DFT results

corundum-type Ti2O3; PBEsol (remark: doubtful); average DOS within approximately ±0.2 eV of the Fermi level 0.407 states/eV per atom
K2InBO4 (space group F-43m); HSE06; calculated smallest direct gap 3.662 eV
trigonal TaVSn2S6TeSe (space group P3m1), +1.6% biaxial strain in the (0001) plane; vdW-DF-cx; total magnetic moment per atom 0.1 Bohr magnetons per atom
cubic ReSTe (space group F-43m); HSE06@PBE; calculated band gap 0.6 eV
rhombohedral lithium tungsten oxide Li8WO6 (space group R-3); PBEsol (remark: doubtful); average DOS within approximately ±0.4 eV of the Fermi level 0.446 states/eV per atom
tetragonal Ge2SiC (space group P-4m2), -1% biaxial strain in the (001) plane; GFN1-xTB (tight binding); average DOS within approximately ±0.2 eV of the Fermi level 0.095 states/eV per atom; E_strained − E_unstrained 1.858 meV/atom; half-trace of the in-plane stress tensor (compression negative) -1.643 GPa
trigonal Ge7C (space group P3m1); GFN1-xTB (tight binding); mean atomic volume 21 Å^3/atom
rhombohedral hafnium zirconium niobium oxide HfZr2Nb2O10 (space group R-3m), +2% biaxial strain in the (0001) plane, other dimensions held; PBE; E_strained − E_unstrained 13.20 meV/atom; half-trace of the in-plane stress tensor (compression negative) 9.697 GPa
Si3TiO8 (space group Cmmm); SevenNet-0 (machine-learned potential); mean atomic volume 10 Å^3/atom
HInO2 (space group Pmn21), -1.2% biaxial strain in the (001) plane; r2SCAN+D4; E_strained − E_unstrained 2.491 meV/atom; half-trace of the in-plane stress tensor (compression negative) -3.014 GPa
Hf5S6Se2Te2 (space group Cm), +1% uniaxial strain along [100]; PBE+D3(BJ) (remark: doubtful); average DOS within approximately ±0.4 eV of the Fermi level 0.131 states/eV per atom
monoclinic aluminum scandium hafnium oxide AlScHf2O7 (space group C2); PBEsol; average Al-site bond length (6 nearest neighbors) 2.184 Å
monoclinic Sc2Al3B3N8 (space group Pm); PET-OMat-S+D3(BJ) (machine-learned potential) (remark: without LO-TO splitting); maximum zone-center phonon frequency (no LO-TO splitting) 1054 cm-1
monoclinic lead niobium tin oxide Pb3Nb2SnO9 (space group Pm); rSCAN; mean atomic volume 16 Å^3/atom
monoclinic titanium ruthenium oxide TiRu3O8 (space group C2/m); GFN1-xTB (tight binding); lowest q = 0 optical phonon frequency ν_opt (minus sign if imaginary) -128.8 cm-1
orthorhombic TiHfSiGe (space group Pmmm); PBEsol; average DOS within approximately ±0.2 eV of the Fermi level 0.534 states/eV per atom
rhombohedral Si3C (space group R3m); Tersoff (force field); mean atomic volume 14 Å^3/atom
B20 NiSi, +2.4% uniaxial strain along [001]; PET-OMat-S (machine-learned potential); mean atomic volume 11 Å^3/atom; vs experiment: unstrained NiSi (Pnma): volume 12.15 Å³/atom (diffraction)
Si3Ge3N8 (space group Pm), -0.5% biaxial strain in the (001) plane; HSE06@PBE; calculated smallest direct gap 4.702 eV
In2PSb (space group R3m), +1.6% biaxial strain in the (11-20) plane, other dimensions held; PBEsol; average DOS within approximately ±0.2 eV of the Fermi level 0.059 states/eV per atom; E_strained − E_unstrained 5.572 meV/atom; half-trace of the in-plane stress tensor (compression negative) 1.814 GPa
tetragonal lead zirconium oxide PbZrO3 (space group P4mm); HSEsol; calculated smallest direct gap 3.656 eV
LiCuS (space group P63/mmc); r2SCAN; mean atomic volume 15 Å^3/atom
monoclinic LiSbSe2 (space group Cm), on the lattice of LiAsSe2; PBEsol; calculated band gap 0.0 eV
monoclinic Ge2HfN4 (space group Pm), +1.5% biaxial strain in the (010) plane; PBEsol (remark: doubtful); harmonic average of the effective mass of holes over crystal directions 1.519 m_e; E_strained − E_unstrained 5.496 meV/atom